Calculated properties

Compound & Space group & Theory & Result & lab value \\
\hline
cubic Na3SbS4 & - & r²SCAN & electron effective mass 0.86 electron masses & - \\
Se & P3121 & PBE+D3(BJ) & computed smallest direct gap 0.510 eV & smallest direct gap = 1.95 eV (at an unstated temperature) \\